DFT results

Task: estimate the r2SCAN result for Mg2Ru5B4 (Pbam).
Answer: shear elastic modulus 129 GPa and modulus of elasticity in tension 329 GPa

Q: What does r2SCAN give for SmFe2Co2B (Cmm2)?
A: The elongation of the crystal's equilibrium form is 1.059, the Wulff shape flatness is 1.01, the average surface energy of the equilibrium crystal shape is 2.14 J/m2, the energy of formation of a 5 nm nanocrystal is 0.029 eV/atom and the equilibrium morphology sphericity is 0.97.

Q: What does r2SCAN give for orthorhombic lanthanum scandate (Pnma)?
A: The calculated minimum direct band gap is 4.50 eV.
As measured, it has a band gap of 6.0 eV (onset of optical conductivity).

Task: estimate the HSEsol result for Cu2GaBO4 (I-4).
Answer: calculated minimum direct band gap 1.79 eV, calculated electronic band gap Eg with SOC included 1.58 eV and density ρ 5.92 g/cm3

Q: What does r2SCAN give for Ag16InAl7B8O32 (I-4) (temperature: 300, carriers: holes, doping: 19)?
A: The longitudinal elastic modulus (AMSET input) is 208 GPa.

Q: What does r2SCAN give for SrLaGa4 (P6/mmm)?
A: The B0 is 58 GPa.

Q: What does r²SCAN+rVV10 give for the CaLa2PtO6 (011) surface (P2_1/c)?
A: The surface energy per unit area is 1.60 J/m2.

Q: What does a learned potential, on slabs that it relaxed and DFT didn't give for Mg2Rh5ZnB2 (P4/mbm) (face: (0 0 1))?
A: The ⟨γ⟩_Wulff (MLIP-relaxed slabs, not DFT-relaxed) is 2.35 J/m2, the fractional contribution of the dominant facet family to the Wulff surface area, using MLFF-relaxed rather than DFT-relaxed slabs is 26 %, the flatness of the Wulff construction from slabs optimized with a machine-learned interatomic potential and not with DFT is 1, the equilibrium morphology elongation (slabs optimised with an ML potential, not with DFT) is 1.11, the sphericity of the equilibrium crystal shape from slabs relaxed with a machine-learning potential rather than DFT is 0.97 and the area fraction of {001} facets in the Wulff shape (MLIP-relaxed slabs, no DFT relaxation) is 0.80 %.